[DFT-r2SCAN] Heusler Co₂TiAl (No. 225): largest atom-resolved magnetic moment = 1.11 Bohr magnetons, μ_0M_s = 0.00 T, magnitude of the spin polarization at the Fermi level = 0.00 %, E(lowest non-FM order) − E(FM) = -23 meV per magnetic atom; vs expt.: ordered moment 0.35 μB (for Co), saturation moment per atom 0.177 μB (at 4.2 or 5 K)